Computed values

compound; symmetry; system; experiment; functional; remark; result
Co3CuAl2; P4mm; +3% biaxial strain in the (001) plane; -; MACE-MPA-0 (machine-learned potential); -; wavenumber of the lowest-lying optical phonon at the Brillouin zone centre (negative if imaginary) 120.0 cm-1
Li2ScGaS4; No. 82; -; -; r2SCAN; without LO-TO splitting; highest optical phonon frequency at Γ 365 cm-1
SrGa6; P4/mmm; -; -; r2SCAN; -; density of states within about 0.2 eV of the Fermi energy 0.315 states/eV per atom
Ba2CuZnSn2; P-6m2; -; -; TM; -; density of states within about 0.2 eV of the Fermi energy 0.493 states/eV per atom
Na2PbCl4; Cmmm; -; -; HSE06; -; calculated min. direct gap 4.843 eV
L12 Pt3Ag; -; -; -; HSE06; without LO-TO splitting; highest optical phonon frequency at Γ 202 cm-1
Sr2RuGa; No. 160; -1.5% biaxial strain in the (0001) plane; -; PBEsol; -; wavenumber of the lowest-lying optical phonon at the Brillouin zone centre (negative if imaginary) 73.21 cm-1
FeBiTe; P21/c; -; -; LDA+U; -; volume 20.8 Å^3/atom
K2PbI4; C2/m; -; -; PBE0; -; highest Γ-point phonon frequency of the simulation cell 109.6 cm-1
hydrogen; No. 205; at 1 GPa; H2 (P63/mmc) at ambient pressure: highest zone-centre phonon = 4150 cm⁻¹ (coherent Raman spectroscopy of the Q1(0) vibron); rVV10; without LO-TO splitting; highest optical phonon frequency at Γ 4345 cm-1
SrLaPt2Zn2; No. 164; -; -; PBEsol; -; volume 22.3 Å^3/atom
tantalum diphosphide; No. 2; -; -; GAM; -; volume 14.8 Å^3/atom
NbIrCo2; P4/mmm; -; -; PET-OMat-S (machine-learned potential); -; "Hill shear modulus 141.1 GPa; Young's modulus (Voigt–Reuss–Hill average) 354.8 GPa; c11 384.4 GPa; c12 210.6 GPa; c13 160.3 GPa; c33 366.8 GPa"
AuAlS2; No. 166; -; -; r2SCAN+D3(BJ); -; volume 19.0 Å^3/atom
AlB3P3As; No. 6; -; -; MN12-SX; -; calculated band-gap energy 0.99 eV
BeGeN2; No. 122; -0.8% biaxial strain in the (100) plane; -; PET-MAD-S 1.6 (machine-learned potential); -; volume 9.1 Å^3/atom